DFT results

Pt2SSe3, sheet, +4.8% equibiaxial in-plane strain by GFN1-xTB (tight binding) → calculated E_g^dir 0.859 eV
phenacite-type germanium nitride, -1.2% (0001) biaxial strain by HSE06@PBE → calculated E_g^dir 3.671 eV
Na3As-type rubidium antimonide, +2.4% (0001) biaxial strain by PBE0@PBE → calculated E_g^dir 1.313 eV; vs measured: unstrained Rb3Sb (β, Fm-3m): band gap 1.0 eV
MoWO6 [Pmc21], +1.5% (001) biaxial strain by HSE06@PBE → calculated E_g^dir 4.160 eV
10H-SiC [P3m1] by r²SCAN+D4 → calculated E_g^dir 3.554 eV; vs measured: SiC (cubic, F-43m): smallest direct gap 6.0 eV (300 K)
SiGe [Imm2] by GW (G0W0 from PBE) → calculated E_g^dir 0.982 eV
HfAl2SrO6 [Imm2], -1.5% uniaxial strain parallel to [100] by PBE → calculated E_g^dir 4.069 eV
TiZrBa2O6 [Amm2], +1% (100) biaxial strain by PBE → calculated E_g^dir 3.275 eV
Zr2PbSrO6 [I-42m] by r2SCAN → calculated E_g^dir 3.906 eV
Te2Ta2O9 [Fdd2], keeping the Te2V2O9 lattice by PBEsol → calculated E_g^dir 2.958 eV
SnPbCs2F6 [P4/mmm] by r2SCAN → calculated E_g^dir 2.232 eV
Ba2ZrSnO6 [P4/mmm] by HSE06@PBE → calculated E_g^dir 4.357 eV; vs measured: BaZr0.5Sn0.5O3 (alloy, Pm-3m): band gap 4.2 eV (UV-vis diffuse reflectance at room temperature)